C17H20F2N4O3S (P1): theory against experiment

Volume. Calculations give 8.81 Å³/atom with r2SCAN+rVV10. In the lab it is 9.35 Å³/atom (293 K, diffraction).